First-principles data

Within rev-vdW-DF2, CdSn5S6 (space group Cmm2) is found to have an E_f of -0.43 eV per atom. KSn2Cl5 (space group I4/mcm) (at 2 GPa) was studied in PBE, where its lowest q = 0 optical phonon frequency ν_opt (minus sign if imaginary) equals 43.81 cm⁻¹, its average high-frequency dielectric constant equals 4.468, its direction-averaged n(0) equals 2.114 and its refractive index difference ne − no equals -0.316. In the lab, unstrained Cu3As (I-43d) shows a volume of 13.91 Å³/atom (diffraction). Cu3As (space group I-43d) (-2.25% uniaxial strain along [001]) was studied in PET-OMAD-S (machine-learned potential), where its atomic volume equals 13.4 Å^3/atom. Within r²SCAN, cubic Cs2SnBr6 is found to have an atomic volume of 36.8 Å^3/atom. TiTaCo2Si2 (space group Pmn21) was studied in AM05, where its DOS within ~0.4 eV of EF equals 0.637 states/eV per atom. PdIn (space group P3m1) was studied in PBEsol, where its DOS within ~0.2 eV of EF equals 0.456 states/eV per atom and its avg. Fermi velocity vF equals 5.890 10⁵ m/s. HgZnS2 (space group P2) was studied in HSE06@PBE, where its calculated min. direct gap equals 1.427 eV. Within PBE, SrCoSO (space group Cmcm) (remark: not the ground state) is found to have an atomic volume of 17.3 Å^3/atom. Within PBEsol, Ga3AsSb2 (space group Imm2) is found to have a Hill-averaged shear modulus GH of 33.55 GPa, an isotropic Young's modulus in the Voigt–Reuss–Hill (VRH) scheme of 83.94 GPa, a Poisson's ratio (Hill) of 0.251, an empirically predicted hardness HV of 5.066 GPa, a polycrystalline P-wave velocity of 4.280 km s⁻¹ and a polycrystalline shear wave velocity of 2.468 km s⁻¹. RuOS (space group Pmn21) was studied in PBEsol, where its E_f equals -0.81 eV per atom. Within PBEsol, Cu2InGaO4 (space group C2/m) (-2% uniaxial strain along [001]) is found to have a strain-induced change in total energy of 2.759 meV per atom and a uniaxial tensile stress (negative in compression) of -3.427 GPa. Within PBE, LaMnSn2 (space group Cmcm) is found to have a net magnetization of 0.76 μB/atom. ZrWS4 (space group Pc) was studied in PBE, where its atomic volume equals 19.4 Å^3/atom. Within rigid-ion Morse (force field), MgCr2O4 (space group Cmc21) (+1% uniaxial strain along [001], other dimensions held) is found to have a strain-induced change in total energy of 1.105 meV per atom and a uniaxial tensile stress (negative in compression) of 3.672 GPa. Cs2AuPCl6 (space group P4/mmm) was studied in r2SCAN+D3(BJ), where its calculated energy gap equals 0.00 eV. In the lab, unstrained HfTiO4 (Pbcn) shows a density of 7.21 g/cm³. HfTiO4 (space group P21/c) (-1% uniaxial strain along [100]) was studied in PBEsol, where its a-axis length equals 5.542 angstrom, its b lattice parameter equals 4.760 angstrom, its c lattice constant equals 5.596 angstrom, its D_calc equals 7.090 g/cm³, its ⟨dNN⟩ equals 1.966 angstrom and its minimum first-shell distance around O equals 1.932 angstrom. Within PBEsol, NiV2 (space group Fm-3m) is found to have an atomic volume of 14.0 Å^3/atom. Within RPBE, TiTaC2 (space group Fd-3m) is found to have a DOS within ~0.4 eV of EF of 0.288 states/eV per atom. Within MACE-MPA-0 (machine-learned potential), Zr2V3W4Mo (space group Cmm2) (remark: without LO-TO splitting) is found to have a top zone-centre optical mode of 245 cm⁻¹. Within LDA, Hg2SSe (space group R3m) (on the lattice of Cd2SSe) is found to have a ⟨dNN⟩ of 2.525 angstrom and a mean distance d_avg of the 4 nearest atoms from the Hg site of 2.555 angstrom. HfZrN2 (space group P-6m2) (+1.6% uniaxial strain along [1-100]) was studied in PBE, where its DOS within ~0.2 eV of EF equals 0.255 states/eV per atom. Within GLLB-SC, Na2CO3 (space group C2/m) (+3% biaxial strain in the (010) plane, other dimensions held) (remark: doubtful) is found to have a harmonic average of the effective mass of holes over crystal directions of 3.857 m0. ScGaAl2N4 (space group Pm) was studied in HSE06, where its calculated energy gap equals 4.36 eV. Sc4InGaN6 (space group C2/m) was studied in PET-MAD-S 1.6 (machine-learned potential), where its Hill-averaged shear modulus GH equals 128.8 GPa, its isotropic Young's modulus in the Voigt–Reuss–Hill (VRH) scheme equals 319.0 GPa, its Poisson's ratio (Hill) equals 0.238, its polycrystalline P-wave velocity equals 8.246 km s⁻¹, its polycrystalline shear wave velocity equals 4.835 km s⁻¹ and its Debye temperature ΘD from the average sound velocity equals 712.0 K.